* rhombohedral yttrium orthoaluminate (YAlO₃) in R32, #155, under 6 GPa pressure: DFT (PBE) volume per atom 11.3 Å3/atom; vs observed: YAlO3 (P63/mmc) at ambient pressure: volume 12.34 Å³/atom (diffraction)
* Be4I5Br3 in P1, -0.5% biaxial strain in the (001) plane: PBE+D3(BJ) volume per atom 30.9 Å3/atom
* tetragonal trizinc diantimonide (Zn₃Sb₂) in P4₂/nmc, #137: DFT (PBEsol) volume per atom 24.1 Å3/atom
* A15 Zr₃Au, biaxially strained by +2% in the (110) plane: DFT (PBE) volume per atom 21.5 Å3/atom; vs observed: unstrained Zr3Au (Pm-3n): volume 20.64 Å³/atom (diffraction)
* tetragonal TaTiC₂ in P4/mmm, #123: PET-OMAD-S (machine-learned potential) volume per atom 10.4 Å3/atom
* cubic NiZnSb in F4̄3m, #216, +1% [111] uniaxial strain: PET-MAD-S 1.6 (machine-learned potential) volume per atom 17.1 Å3/atom
* orthorhombic WMo in Amm2, #38, -1.5% [010] uniaxial strain: EAM (force field) volume per atom 15.7 Å3/atom
* orthorhombic InB₇N₈ in Cmm2, #35: rev-vdW-DF2 volume per atom 9.8 Å3/atom
* 10H-zinc sulfide: PET-MAD-S 1.6 (machine-learned potential) volume per atom 19.6 Å3/atom; vs observed: volume 19.76 Å³/atom (10-layer polytype, diffraction)
* tetragonal Hf₃ZrO₈ in P4̄m2, #115, +1.5% [100] uniaxial strain: DFT (PBE) volume per atom 11.4 Å3/atom
* tetragonal Ru₂NiSi₆ in I4/mmm, #139: PET-OMat-S (machine-learned potential) volume per atom 14.6 Å3/atom
* HfMoN2 in P-6m2, -2% biaxial strain in the (0001) plane: PET-MAD-S 1.6 (machine-learned potential) volume per atom 10.3 Å3/atom
* epsilon-indium sulfide: DFT (PBEsol) volume per atom 22.0 Å3/atom; vs observed: volume 21.83 Å³/atom (diffraction)
* In2AsSb in P-4m2: DFT (PBE) volume per atom 33.0 Å3/atom
* 1T-hafnium disulfide in P3̄m1, #164, biaxially strained by -1% in the (0001) plane: PET-OMat-S+D3(BJ) (machine-learned potential) volume per atom 21.1 Å3/atom
* rhombohedral Sc₂LaAlO₆ in R3, #146, under 6 GPa pressure: MACE-MPA-0 (machine-learned potential) volume per atom 11.8 Å3/atom
* monoclinic Co₂Ni₂GeSi₃ in Pm, #6, biaxially strained by +1.5% in the (001) plane: DFT (PBE) volume per atom 12.5 Å3/atom
* tetragonal SnSi₂Ge₃ in I4̄m2, #119: DFT (PBE) volume per atom 24.3 Å3/atom
* hexagonal close-packed ruthenium, biaxially strained by +1.5% in the (101̄0) plane: GFN1-xTB (tight binding) volume per atom 14.4 Å3/atom; vs observed: unstrained Ru (P63/mmc): volume 13.55 Å³/atom (diffraction)
* rhombohedral InAlO₃ in R3m, #160, biaxially strained by -1% in the (112̄0) plane: MACE-MPA-0 (machine-learned potential) volume per atom 11.1 Å3/atom
* CuZnO2 in R-3m: DFT (PBEsol) volume per atom 9.5 Å3/atom
* Pd2GeSi in Pmc21, +3% biaxial strain in the (001) plane: DFT (PBEsol) volume per atom 15.7 Å3/atom
* rhombohedral Pt₃NiAl₄ in R3, #146, biaxially strained by -0.5% in the (0001) plane: DFT (r2SCAN) volume per atom 13.9 Å3/atom
* orthorhombic PtIrSi₂ in Pmn2₁, #31, biaxially strained by -2% in the (001) plane: DFT (PBEsol) volume per atom 14.2 Å3/atom
* KBiNb2O6 in Amm2: DFT (PBEsol) volume per atom 13.2 Å3/atom
* rhombohedral V₂Te₃ in R3̄, #148: DFT (PBE) volume per atom 25.1 Å3/atom
* rhombohedral Co₄GeSi₃ in R3, #146: GFN1-xTB (tight binding) volume per atom 11.6 Å3/atom
* GdCu5 in P6/mmm: DFT (PBEsol) volume per atom 14.4 Å3/atom; vs observed: volume 14.93 Å³/atom (diffraction)
* L12 Fe3Ga in Pm-3m: WC volume per atom 11.8 Å3/atom; vs observed: volume 12.67 Å³/atom (diffraction)
* hexagonal SiGe in P6̄m2, #187: MACE-MPA-0 (machine-learned potential) volume per atom 21.9 Å3/atom
* willemite-II Si3N4 in I-43d, at 6 GPa: MS2 volume per atom 9.3 Å3/atom; vs observed: Si3N4 (P63/m) at ambient pressure: volume 10.42 Å³/atom (diffraction)
* rhombohedral NiCu₃ in R3̄m, #166, biaxially strained by +1% in the (0001) plane: DFT (PBE) volume per atom 11.7 Å3/atom